Simulation summary

Na$_9$Sm$_6$NbO$_{16}$ (space group P2, #3) by HSE06 hybrid DFT => volume 14.1 Å3/atom
(POCl3)(Cl2)2 (space group Cm) by r²SCAN+D4 => mass density 1.87 g/cm^3, energy relative to competing phases 26 meV/atom
AlV$_5$O$_{10}$ (space group P$\bar{1}$, #2) by r²SCAN+U => mass density 4.58 g/cm^3, energy relative to competing phases 13 meV/atom
NaCrTiO4 (space group Pnma) by r²SCAN+U => volume 10.2 Å3/atom
CoO2 (space group Pa-3) by r2SCAN meta-GGA => G 183 GPa, E 456 GPa
BaMn2CmO6 (space group P4/mmm) by r²SCAN+U => largest site-resolved magnetic moment 6.64 μB, μ$_{0M}$ 0.00 T, modulus of the electron spin polarization P(E$_F$) 100 %, energy advantage of parallel spin alignment over the best alternative arrangement -5 meV per magnetic atom
BeMnCl$_4$ (space group Cmcm, #63) by r²SCAN+U => ΔH$_f$ -1.59 eV/atom
Na$_2$Ca$_8$O$_9$ (space group R$\bar{3}$m, #166) by r2SCAN meta-GGA => magnetic moment per atom 0.00 μ_B/atom
Cu$_3$FePdO$_8$ (space group Cm, #8) by r2SCAN meta-GGA => mass density 5.67 g/cm^3, energy relative to competing phases 79 meV/atom, cohesive energy 4.04 eV/atom
Na$_2$CuN (space group Pbcm, #57) by HSE06 hybrid DFT => volume 15.4 Å3/atom
LiB3O5 (space group C2221) by r2SCAN meta-GGA => volume 7.0 Å3/atom; vs experiment: LiB3O5 (Pna21): volume = 8.95 Å³/atom (223 K, diffraction)
Rb$_2$Al$_2$Sb$_2$O$_7$ (space group P$\bar{3}$m1, #164) by HSE06 hybrid DFT => computed band gap 4.64 eV
Cs$_3$AgCl$_4$ (space group C2, #5) by HSE06 hybrid DFT => computed direct band gap 3.64 eV
Rb$_2$AgRhCl$_6$ (space group Fm$\bar{3}$m, #225) by r²SCAN+rVV10 => volume 24.7 Å3/atom
GaAlN$_2$ (space group P3m1, #156) by DFT (PBE) => computed band gap 2.69 eV
POI3 (space group C2/m) by HSE06 hybrid DFT => computed band gap 2.73 eV
Ar$_2$KRuF$_6$ (space group Fm$\bar{3}$m, #225) by r2SCAN meta-GGA => largest site-resolved magnetic moment 1.62 μB, μ$_{0M}$ 0.00 T, energy advantage of parallel spin alignment over the best alternative arrangement 0.0 meV per magnetic atom
SrTiGeO$_5$ (space group C2/c, #15) by DFT (PBE) => ΔH$_f$ -2.60 eV/atom
MnHf2Cl6 (space group P-3m1) by r²SCAN+U => computed direct band gap 0.82 eV
Sc2Ni2Si (space group Cmce) by r2SCAN meta-GGA => ΔH$_f$ -0.73 eV/atom
Ge$_2$Sb$_2$Te$_5$ (space group P3m1, #156) by r²SCAN+rVV10 => mass density 6.28 g/cm^3, energy relative to competing phases 10 meV/atom, cohesive energy 3.00 eV/atom; vs experiment: Ge2Sb2Te5 (trigonal, P-3m1): density = 6.35 g/cm³ (single crystal, X-ray density)
NaFe$_2$F$_6$ (space group P2, #3) by r²SCAN+U => ΔH$_f$ -2.66 eV/atom
Co3Fe6Ge3O16 (space group Cm) by r²SCAN+U => computed direct band gap 0.40 eV
CaScZrN$_3$ (space group P3m1, #156) by HSE06 hybrid DFT => computed band gap 1.53 eV
La$_2$Cu$_{17}$ (space group R$\bar{3}$m, #166) by r2SCAN meta-GGA => volume 14.0 Å3/atom
Tl2HgSnTe4 (thallium mercury tin telluride) (space group I-42m) by r2SCAN meta-GGA => mass density 7.58 g/cm^3, energy relative to competing phases -5 meV/atom
AuVO$_4$ (space group P4$_2$/m, #84) by DFT (PBE) => ΔH$_f$ -1.38 eV/atom
MnGa$_2$ (space group P4/mmm, #123) by r2SCAN meta-GGA => largest site-resolved magnetic moment 3.45 μB, μ$_{0M}$ 0.00 T, modulus of the electron spin polarization P(E$_F$) 0.0 %, energy advantage of parallel spin alignment over the best alternative arrangement -5 meV per magnetic atom
NaAlSiS$_4$ (space group I$\bar{4}$, #82) by HSE06 hybrid DFT => volume 23.9 Å3/atom
CsAgBi2O4 (space group C2/m) by HSE06 hybrid DFT => computed band gap 3.01 eV
Ba2SrSi3O9 (space group P-1) by a learned potential, Reuss's bound at 300 K, on a structure that the potential relaxed and DFT didn't => MLFF Reuss bound on the bulk modulus at room temperature 71.8 GPa
(C2H3N)2(I2) (space group C2/m) by r²SCAN+D4 => ΔH$_f$ 0.01 eV/atom